DFT results

hybrid DFT (HSE06) predicts that K$_{3}$TeO$_{3}$F$_{3}$ (space group R3, #146) has a mean atomic volume of 18 A^3/atom. DFT (PBEsol) predicts that CsTiSe2 (space group C2/c) has a mean atomic volume of 34 A^3/atom. DFT (r2SCAN) predicts that CrFe2Ni5 (space group I4/mmm) (remark: doubtful: it relaxed to a cell whose proportions differ from the given one's by over 8%) has a mean atomic volume of 11 A^3/atom. hybrid DFT (HSE06) predicts that Sr$_{3}$PSb (space group Pmmn, #59) has a mean atomic volume of 34 A^3/atom. hybrid DFT (HSE06) predicts that CuCsAs (space group C2/m, #12) (under biaxial strain of -1% in the (100) plane) has a mean atomic volume of 32 A^3/atom. rev-vdW-DF2 gives NICl$_{6}$ (space group P$\bar{4}$2$_{1}$m, #113) a mean atomic volume of 29 A^3/atom. r2SCAN+D3(BJ) gives As$_{4}$Se$_{2}$S$_{3}$ (space group C2/c, #15) (-2.4% [100] uniaxial strain) a mean atomic volume of 25 A^3/atom. As measured, TiS2 (C2/m) has a volume of 39.12 Å³/atom (diffraction). DFT (LDA) gives titanium disulfide (space group P4$_{2}$/nmc, #137) a mean atomic volume of 22 A^3/atom. DFT (r2SCAN) predicts that VNbTi$_{2}$O$_{8}$ (space group P2/m, #10) (under biaxial strain of +1% in the (001) plane) has a mean atomic volume of 11 A^3/atom. r2SCAN+D3(BJ) gives Nb$_{2}$WS$_{6}$ (space group P$\bar{6}$m2, #187) (pressurized to 2 GPa) a mean atomic volume of 19 A^3/atom. In the lab, Cs2AgInCl6 (Fm-3m) shows a volume of 28.68 Å³/atom (213 K, diffraction). MS-B86bl gives Cs2AgInCl6 double perovskite (space group Fm-3m) a mean atomic volume of 31 A^3/atom. DFT (PBEsol) gives Ga$_{4}$CoMn$_{3}$ (space group P4/mmm, #123) a mean atomic volume of 12 A^3/atom. DFT (PBEsol) gives Ba2SrUO6 (space group R-3) a mean atomic volume of 17 A^3/atom. DFT (PBEsol) gives ordered Hf$_{0.5}$Zr$_{0.5}$OSe (space group Pmm2, #25) (pressurized to 2 GPa) a mean atomic volume of 19 A^3/atom. rev-vdW-DF2 gives Sn$_{2}$HfS$_{2}$Te$_{2}$Se$_{2}$ (space group C2/m, #12) a mean atomic volume of 28 A^3/atom. rVV10 predicts that SnIrSe$_{4}$ (space group P2/m, #10) has a mean atomic volume of 23 A^3/atom. DFT (r2SCAN) predicts that GaPd$_{4}$Pt$_{4}$ (space group I4/mmm, #139) has a mean atomic volume of 15 A^3/atom. DFT (LDA) gives SnGe$_{2}$STe$_{2}$ (space group P$\bar{3}$m1, #164) (pressurized to 1 GPa) a mean atomic volume of 25 A^3/atom. PET-OMat-S (machine-learned potential) predicts that ZrTiVN3 (space group P3m1) has a mean atomic volume of 10 A^3/atom. DFT (r2SCAN) gives L12 Co$_{3}$Nb (-1.6% [001] uniaxial strain) a mean atomic volume of 12 A^3/atom. HISS predicts that Y$_{5}$O$_{7}$ (space group C2/m, #12) (+3% [010] uniaxial strain) has a mean atomic volume of 14 A^3/atom. In the lab, SrSiO3 (C2/c) shows a volume of 14.87 Å³/atom (293 K, diffraction). rSCAN gives SrSiO3 (space group Pm-3m) a mean atomic volume of 10 A^3/atom. DFT (r2SCAN) gives LiLaSe2 (space group R-3m) a mean atomic volume of 26 A^3/atom. SevenNet-l3i5+D3(BJ) (machine-learned potential) predicts that Mg2Cd8S6TeSe3 (space group Pm) (at 4 GPa) has a mean atomic volume of 25 A^3/atom. PET-MAD-S 1.6 (machine-learned potential) gives cubic titanium trialuminide (-3% [110] uniaxial strain) a mean atomic volume of 15 A^3/atom. DFT (PBEsol) gives SnCs$_{2}$Cl$_{4}$I$_{2}$ (space group I4/mmm, #139) a mean atomic volume of 35 A^3/atom. r2SCAN+D3(BJ) predicts that Mo2WVSe5Te3 (space group Pm) (at 3 GPa) has a mean atomic volume of 21 A^3/atom. DFT (PBEsol) predicts that RhBaSi (space group P2$_{1}$3, #198) (under biaxial strain of -3% in the (110) plane) has a mean atomic volume of 23 A^3/atom. DFT (r2SCAN) predicts that Cu2InGa4 (space group C2/m) has a mean atomic volume of 17 A^3/atom. When unstrained C6H6N4O2 (P-1) is measured, the volume is 9.31 Å³/atom (153 K, diffraction). r2SCAN+D3(BJ) predicts that C$_{6}$H$_{6}$N$_{4}$O$_{2}$ (space group P$\bar{1}$, #2) (under biaxial strain of +3% in the (001) plane) has a mean atomic volume of 9 A^3/atom. DFT (PBEsol) predicts that ordered SnTe$_{0.75}$Se$_{0.25}$ (space group Pm$\bar{3}$m, #221) has a mean atomic volume of 30 A^3/atom. DFT (PBEsol) gives ordered In$_{0.25}$Ga$_{0.5}$Al$_{0.25}$Sb (space group P$\bar{4}$2m, #111) a mean atomic volume of 30 A^3/atom.